Computed values

formula  space group  system  theory  max. atomic spin moment ms [μ_B]  experimental value
CrAsBr  P3m1  ultrathin sheet, 1-layer slab  rev-vdW-DF2  2.453  -
GeSi2  Cm  neutral Si vacancy defect (site 2 of 8), 36 atoms per supercell  HSE06  0.000  -
IrCo2Ag  Pmmm  (110) surface, 6.4 Å film  PBEsol  1.921  -
Hf2TiVO8  P1  -  r2SCAN  0.745  -
MnFeP2Te6  R3  ultrathin sheet, 1-layer slab  HSEsol  4.130  -
Ga3FeO6  R3  -  PBE  3.988  -
NaCrSe2  -  (11-20)-cut slab, thickness: approx. 8 Å, indexing: ordered cell, substitution: Hg for outermost Na  PBEsol+U  3.527  -
MgCr2O4  I41/amd  -  PBE  2.995  ordered moment 1.94 μB (for Cr, neutron diffraction)